First-principles data

Sn2PtS6 (space group R-3) by LDA → orientationally averaged effective hole mass (harmonic average) 0.725 m₀
orthorhombic ordered Sc₀.₇₅In₀.₂₅N (space group #59), Mn-for-Sc substitution (Mn_Sc) (site 2 of 3), 1 out of 12 by r2SCAN+rVV10 → substitution energy E_sub 3.84 eV
monoclinic CaZnP (space group #12), (110) slab, film thickness 7.4 Å by AM05 → EA 3.09 eV
B2 VRu (space group #221), Pb-for-Ru substitution (Pb_Ru), 1 out of 16 by HSE06 (remark: doubtful: the cell isn't fully relaxed) → substitution energy E_sub 3.25 eV
MnFe4Al3 (space group P4/mmm) by PBEsol → cell length a 2.805 Å, lattice constant c 11.39 Å, mass density 6.658 g/cm3, mean nearest-neighbour (NN) spacing 2.423 Å, min. internuclear distance 2.388 Å
SrV2O6 (space group C2/m), (010) surface, 7.3 Å film by PBEsol → theoretical bandgap 2.67 eV
monoclinic Bi₂Ge₂O₇ (space group #12), (110) slab, film thickness 11.3 Å by PBEsol → surface energy γ 0.50 J/m²
ceria (CeO₂) (space group #225), H-for-O substitution (H_O), 1 out of 32 by r²SCAN → M_tot per cell 1 μ_B, max. atomic spin moment ms 0.081 μ_B
orthorhombic RuCo₂Cu₄Au₂ (space group #71) by PET-OMat-S (machine-learned potential) → ΔEf 0.22 eV atom⁻¹
La3RhIn3Si2 (space group P31m) by AM05 (remark: doubtful: the average over energy may be far from the value at the Fermi level itself, and can even change the other way) → electronic density of states near the Fermi level (within about 0.4 eV) 0.467 states/eV per atom
orthorhombic SrCuO₂, W-for-Cu substitution (W_Cu), 12.5% W-doped by r2SCAN+SOC → electronic density of states near the Fermi level (within about 0.4 eV) 0.193 states/eV per atom
Ru2Co7Cu7 (space group P3m1) by HSE06 (remark: doubtful: the cell isn't fully relaxed) → ΔEf 0.06 eV atom⁻¹
PuAs (space group Fm-3m) by rMS-RPBEl → electronic density of states near the Fermi level (within about 0.2 eV) 3.628 states/eV per atom, ⟨vF⟩ 0.687 10⁵ m/s, spin polarization around the Fermi energy 98.43 %, max. atomic spin moment ms 4.973 μ_B [lab value: ordered moment = 0.67 μB (for Pu)]
orthorhombic Hf₃CSb (space group #63) by MACE-MPA-0 (machine-learned potential) → shear modulus (VRH average) 73.51 GPa, VRH Young's modulus 190.9 GPa, νH 0.298, polycrystalline P-wave velocity 4.547 km/s, speed of sound (shear waves, polycrystal) 2.437 km/s, Debye temperature ΘD from the average sound velocity 309.4 K
hexagonal Mg₃RhPd₂Ga₃ (space group #189), neutral Rh-on-Ga antisite (Rh_Ga), 27 atoms/cell by r²SCAN → electronic density of states near the Fermi level (within about 0.4 eV) 0.409 states/eV per atom
pyrochlore Y₂V₂O₇ by PBEsol+DMFT → maximum PM-phase persistent d-shell moment 0.986 μ_B, instantaneous d-shell moment (maximum over sites) 1.522 μ_B
orthorhombic SrGa₂Te₄ (space group #66) by HSE06@PBE → theoretical widest gap in the density of states around EF 1.078 eV, theoretical HOMO-LUMO energy gap ΔEHL 1.078 eV [lab value: SrGa2Te4 (I4/mcm): band gap = 0.93 eV (powder, 295 K, diffuse reflectance)]
tetragonal YInAl₂ (space group #123) by HSEsol → electronic density of states near the Fermi level (within about 0.4 eV) 0.298 states/eV per atom
rhombohedral ScCd₃InO₆ (space group #160), neutral Cd self-interstitial (Cdᵢ), 44 atoms/cell by r²SCAN → displacement d_max of the most displaced host atom 1.311 Å
tetragonal NiHfAs₂ (space group #129), (100) slab, film thickness 3.8 Å by r²SCAN → electronic density of states near the Fermi level (within about 0.2 eV) 0.663 states/eV per atom
NbNiAs, (100) thin film, thickness of about 9 Å, with substitution of the outermost As by Sb by LDA → electronic density of states near the Fermi level (within about 0.2 eV) 0.689 states/eV per atom
tetragonal Fe₅Pt₄Pd (space group #123), (110) slab, film thickness 7.6 Å by r²SCAN → mean nearest-neighbour (NN) spacing 2.625 Å, vertical distance between the film's topmost and bottommost nuclei 5.979 Å, min. internuclear distance 2.564 Å
monoclinic Zr₅Sc₃Fe₂Co₆ (space group #5) by r²SCAN → volume 16.0 Å3/atom
NbSnSe4 (space group C2/m) by r2SCAN+D3(BJ) → ΔEf -0.64 eV atom⁻¹
orthorhombic ZrTiN (space group #59), Hf-for-Zr substitution (Hf_Zr), 12.5% Hf-doped by rVV10 → electronic density of states near the Fermi level (within about 0.4 eV) 0.707 states/eV per atom
monoclinic ordered Sn₀.₅Si₀.₁₂₅Ge₀.₃₇₅ (space group #6), neutral vacancy on the Ge sublattice (V_Ge) (next to 1 Si and 3 Sn), 32-atom supercell, referenced to the pure elements by r²SCAN (remark: doubtful: a label or description may not fit the structure that was computed) → defect formation energy 1.00 eV
tetragonal Ti₂WGe₂ (space group #127), (100) slab, film thickness 13.2 Å by r2SCAN+SOC → vacuum work function 4.30 eV
orthorhombic Bi₃AsS₆ (space group #36) by DSH → theoretical widest gap in the density of states around EF 2.018 eV, theoretical HOMO-LUMO energy gap ΔEHL 2.018 eV
triclinic Hf₆C₃N₂O (space group #2), neutral N-on-C antisite (N_C) (site 1 of 2), 36 atoms/cell by PBEsol → electronic density of states near the Fermi level (within about 0.4 eV) 0.238 states/eV per atom
D019 Ti₃Sn (space group #194), Ni-for-Sn substitution (Ni_Sn), 1 out of 6 by mBEEF → electronic density of states near the Fermi level (within about 0.4 eV) 1.140 states/eV per atom
tetragonal LaRhAl₄Si₂ (space group #123), In-for-Al substitution (In_Al), 1 out of 16 by HSE06 → electronic density of states near the Fermi level (within about 0.4 eV) 0.242 states/eV per atom
trigonal CoBr₂ (space group #164), two-dimensional crystal, 2 ML by HSE06 → EA 3.96 eV